According to LDA, C6H11NO5 [#1] (pressurized to 1 GPa) has a volume per atom of 7 Å³/atom. As measured, C6H11NO5 (P1) at ambient pressure has a volume of 8.15 Å³/atom (150 K, diffraction).
At the LDA level, Mn2Ir4GaAl [P4/mmm] shows a volume per atom of 13 Å³/atom.
According to PBEsol, Ni2PdCuIn2 intermetallic [#187] has a volume per atom of 15 Å³/atom.
At the r2SCAN+D3(BJ) level, Po3AsP [#13] (+1.5% (100) biaxial strain) shows a volume per atom of 30 Å³/atom.
At the r2SCAN+D3(BJ) level, Mo3ReS6Te2 [#44] (+1.5% (010) biaxial strain) shows a volume per atom of 20 Å³/atom.
At the PBEsol level, Ba3ZnTaNbO9 [#156] shows a volume per atom of 14 Å³/atom.
According to r²SCAN, Zr4GaSiC2 [#187] (+2.4% (10-10) biaxial strain) has a volume per atom of 17 Å³/atom.
At the HSE06 level, Be2Zn2STe3 [#25] (pressurized to 1.5 GPa) shows a volume per atom of 23 Å³/atom.
According to HSE06, the potassium indium bismuth hydride KInBiH [#156] has a volume per atom of 30 Å³/atom.
According to PBEsol, TaRh2B4 [Immm] has a volume per atom of 9 Å³/atom.
At the r²SCAN level, IrCu2Al4 intermetallic [#65] shows a volume per atom of 14 Å³/atom.
At the r²SCAN level, Sn3GeSi2 [I-4m2] shows a volume per atom of 28 Å³/atom.
According to optB86b-vdW, InNF [#12] has a volume per atom of 21 Å³/atom.
According to PBEsol, Mg2PdAl [P4/mmm] (-1.2% uniaxial strain along [100]) has a volume per atom of 17 Å³/atom.
At the PET-OMat-S (machine-learned potential) level, the titanium vanadium molybdenum carbide Ti3VMoC5 [#8] shows a volume per atom of 10 Å³/atom.
At the MACE-MPA-0 (machine-learned potential) level, Co2NiCu4 intermetallic [#1] shows a volume per atom of 11 Å³/atom.